Simulation summary

formula; symmetry; case; functional; theoretical band gap [eV]; measured
Al5N2As3; No. 160; -; r2SCAN; 0.00; -
AgZn4; No. 12; -; vdW-DF-cx; 0.00; -
Al2SSe2; Cc; +2% biaxial strain in the (010) plane; HSE06; 3.42; -
zircon-type ScPO4; I41/amd; -; DD-RSH-CAM; 8.86; optical gap 7.5 eV (powder, exciton peak in VUV luminescence excitation spectrum)
Sn3Ge2; Imm2; at 2 GPa; BEEF-vdW; 0.00; -
NaYS2; R-3m; -; HSE06; 3.27; NaYS2 (R-3m): optical gap 4.01 eV (at room temperature, from photoluminescence excitation spectra, on an Eu-doped single crystal)
Sn2Si3; No. 44; in the unit cell of Ge2Si3; HSE06; 0.00; -
VTa4MoC6; No. 164; -; HISS; 0.00; -
TaNb2S2Se4; No. 156; -; rev-vdW-DF2; 0.00; -
YIn2Al; No. 123; -; vdW-DF2; 0.00; -
MgTe2; No. 58; -; HSE06; 1.48; -
CaIr2Ge2; No. 139; -; PBEsol+SOC; 0.00; -
CuHg2AlS4; No. 82; -; mBEEF; 0.64; -
ZrTi2TaGe2; No. 99; -; rSCAN; 0.00; -
HfZr2; No. 191; ε_biax = -0.5% in the (0001) plane; HSE03; 0.00; unstrained HfZr2 (phase not stated): band gap 0 eV (a metal, no gap)
Sr2TiGeO6; No. 225; -; r2SCAN; 3.17; -